Calculated properties

Task: estimate the HSE06 result for Ge3O4 (Pbam, No. 55) (+3.38% shear, axes [100] and [010]).
Answer: calculated band gap 2.2 eV

Task: estimate the Hartree-Fock result for tetragonal CHN (I4mm, No. 107) (under 0.5 GPa).
Answer: calculated smallest direct gap 16.36 eV

Q: What does BEEF-vdW give for Sr4Li4As3P (Pm, No. 6) (under 2 GPa)?
A: The hole mass (harmonic mean over directions) is 0.338 m_e.

Task: estimate the HSE06 result for ordered Hf0.5Zr0.5Co2 (F-43m, No. 216).
Answer: calculated band gap 0.0 eV

Q: What does PBEsol+D3(BJ) give for C28H26Si2 (P-1, No. 2)?
A: The calculated smallest direct gap is 1.062 eV.

Q: What does r²SCAN give for W6Si3C2N (P2, No. 3)?
A: The density of states within about 0.4 eV of the Fermi level is 0.442 states/eV per atom.

Q: What does SevenNet-0 (machine-learned potential) give for Ga2NbV2 (P4/mbm, No. 127) (-1.6% axial strain in the [110] direction) (remark: doubtful: it relaxed to a cell whose proportions differ from the given one's by over 8%)?
A: The energy relative to the unstrained cell is 1.076 meV/atom and the uniaxial stress, positive in tension is -1.448 GPa.

Q: What does r²SCAN give for Sr2Ba2Se3Te (Pmmm, No. 47) (biaxially strained by +2% in the (001) plane) (remark: doubtful)?
A: The electron effective mass is 0.40 m_e.

Q: What does AM05 give for NaBiTi2O6 (C2/c)?
A: The calculated band gap is 3.1 eV.
As measured, Bi0.5Na0.5TiO3 (rhombohedral perovskite, R3c) has a band gap of 3.3 eV.

Task: estimate the HSE06 result for LuC2 (C2/m, No. 12).
Answer: volume 12 Å³/atom

Q: What does PET-OMat-S (machine-learned potential) give for IrN2 (P2_1/c, No. 14) (under uniaxial strain of +1% in the [010] direction, other dimensions fixed)?
A: The energy relative to the unstrained cell is 2.394 meV/atom and the uniaxial stress, positive in tension is 8.188 GPa.

Task: estimate the MACE-MPA-0 (machine-learned potential) result for AlGa2InAs4 (I-4, No. 82).
Answer: volume 25 Å³/atom